Computed values

With DFT (PBEsol), we obtain for CsSnBrI2 perovskite (P4/mmm, #123) (+1.5% isotropic strain within the (001) plane) an average of the two in-plane principal stresses (tension taken as positive) of 0.671 GPa. Calculations on cubic Sc2O3 (Ia-3, #206) with DFT (PBEsol) (remark: doubtful) yield a mean distance to the closest neighbouring atom of 2.080 Å, a length of lattice vector a of 9.788 Å and a mean Sc-site bond distance (CN = 6) of 2.109 Å. Experimentally, it has a = 9.81 Å (diffraction). With PET-OMat-S (machine-learned potential), we obtain for Ni2PtPd (I4/mmm) a lowest Γ-point phonon frequency excluding acoustic modes (imaginary reported as negative) of 115.0 cm⁻¹. With PBE+D3, we obtain for demicheleite-(Br) (BiSBr) (+3.6% [010] uniaxial strain, lateral dimensions fixed) a calculated minimum direct band gap of 1.897 eV. Experimentally, BiSBr (Pnma) has a smallest direct gap of 2.03 eV (film, photothermal deflection spectroscopy). With LDA (VWN), we obtain for CoZrH3 (Cmcm) (spins alternating (001) planes) a net magnetization of 0.0 μB/atom. With B3LYP, we obtain for rock-salt RbI (Fm-3m, #225) (at 1 gigapascals) a calculated minimum direct band gap of 5.292 eV. As measured, RbI (NaCl structure, Fm-3m) at ambient pressure has a band gap of 6.15 eV. With DFT (PBEsol), we obtain for a sheet of PbHgSe2 (remark: doubtful) a CBM depth below vacuum of 5.4 eV. With MACE-MPA-0 (machine-learned potential), we obtain for Ba4MgZr5O15 (Cmmm) a V/N of 15 Å^3/atom.